Compound; Space group; System; measured; Theory; Remark; Result
As2 Ga6 P3 Sb1; Pm; neutral Ga vacancy defect (Vac(Ga)) (site 3 of 6), supercell of 24 atoms; -; HSE; -; computed energy of the lowest unoccupied state relative to the highest occupied state 0.000 eV
3R-CuAlO2; -; Ga replacing Cu (Ga(Cu)), site fraction 1/7; -; HSE; -; "computed largest energy gap near the Fermi level 1.732 eV; computed energy of the lowest unoccupied state relative to the highest occupied state 1.732 eV"
HfSn2SiO8; Immm; -; -; GGA-PBEsol; -; average volume per atom 11.2 Å³ per atom
As4 Ba2 In2 Sr1; C2/m; -; -; GGA-PBEsol; doubtful: the gap is so narrow that the bands may be crossed or inverted; computed bandgap energy 0.05 eV
C14 NbMn2; -; neutral Mn vacancy defect (Vac(Mn)) (site 1 of 2), Nb-rich limit, 36-atom supercell; -; r²SCAN; -; formation energy E_f 2.33 eV
Li4 Nb4 O1 S7; Cm; -; -; r²SCAN; -; "hole conductivity effective mass (directional harmonic mean) 0.667 m_e; LiNbO2–LiNbS2 mixing energy (P63/mmc endmembers as reference) 61.00 meV/atom"
La1 S2; Immm; -; La1 S2 (Pnma): volume = 22.93 Å³/atom (diffraction); N12; -; average volume per atom 25.6 Å³ per atom
Au4 Cu1 Ga1(010) slab; Cmmm; 10.9 Å thick; -; PET-MAD-S 1.6 (machine-learned potential); -; γ_surf 0.77 J m-2
Fe1 Nb1 Se2; P2_1/c; Ru replacing Fe (Ru(Fe)), site fraction 1/8; -; r2SCAN+D3(BJ); -; "density of states within about 0.4 eV of the Fermi energy 0.382 states/eV per atom; spin polarization near the Fermi level -10.85 %; net spin magnetisation per cell 14.96 μB; maximum site-projected spin moment 2.848 μB"
In2Ga3As2Sb3; Imm2; (010) surface, 8.6 Å film; -; GGA-PBEsol; -; γ_surf 0.52 J m-2
Ge1 Mg1 P2; I-42d; Pt replacing Ge (Pt(Ge)), site fraction 1/8; -; r²SCAN; -; "a-axis lattice constant 5.780 Å; length of lattice vector c 10.50 Å; avg. dopant–NN distance (4 neighbors) 2.305 Å; change in cell volume per atom -0.257 %"
Fe2 Mn1; Fmmm; -; -; GGA-PBEsol; -; "density of states within about 0.2 eV of the Fermi energy 1.166 states/eV per atom; mean magnitude of the group velocity on the Fermi surface 3.106 10⁵ m/s; spin polarization near the Fermi level 44.08 %; maximum site-projected spin moment 2.056 μB"
Cr5 Mn1 Si2; P-4m2; neutral Cr vacancy defect (Vac(Cr)) (site 1 of 2), 32-atom simulation cell, with respect to the elemental phases; -; GGA-PBEsol; -; formation energy E_f 2.26 eV
Ga2 Ni1 Pt1 Sr1; P4/nmm; neutral Sr interstitial (Sr(i)), supercell of 30 atoms; -; r²SCAN; -; density of states within about 0.4 eV of the Fermi energy 0.502 states/eV per atom
Ag1 Cu1 Y1; I4mm; -; -; HSE; -; "density of states within about 0.2 eV of the Fermi energy 0.326 states/eV per atom; mean magnitude of the group velocity on the Fermi surface 6.988 10⁵ m/s"
Ca1 Co1 La2 O6; R-3; neutral La vacancy defect (Vac(La)), supercell of 30 atoms; -; r2SCAN+rVV10; -; net spin magnetisation per cell 6 μB